Calculated properties

Calculations on the (001) surface of Cs7BaPd12S16 [Cm] (slab: large) with RPBE (remark: relaxed again to a c axis 10% longer than its try's) yield a RPBE adsorption energy of OOH of 4.50 eV. Calculations on Ga(SeH)Se [Cc] with the study of doping limits (r2SCAN, against HSE06's band edges) yield a p-type dopability limit above the valence band edge of 0.60 eV, an n-type Fermi-level limit below E_C of 1.54 eV and a minimum of the electron and hole doping limits of 0.60 eV. Calculations on Bi₂Ti₂O₇ [I-42d] with PBEsol yield an E_form of -2.29 eV per atom. Calculations on TiWSiO₇ [P2₁] with r2SCAN yield a density ρ of 3.71 g/cm^3, a decomposition energy (negative if stable) of 81 meV atom⁻¹ and a crystal binding energy relative to isolated atoms of 6.47 eV per atom. Calculations on beta-BiFeO3 [Pnma] with r2SCAN+U yield an incompressibility of 181 GPa. Measurements on BiFeO3 (R3c) find a bulk modulus of 100 GPa (powder, synchrotron XRD in a diamond anvil cell at room temperature). With r2SCAN+rVV10, we obtain for BaMo₂O₅F₄ [P2₁] a total magnetic moment per atom of 0.00 μB per atom. Calculations on HfTi₃N₄ [I4/mmm] with r2SCAN yield a G-modulus of 188 GPa and a tensile modulus of 462 GPa. With r2SCAN, we obtain for BaCuGe [Pnma] a volume of 27.1 Å³ per atom.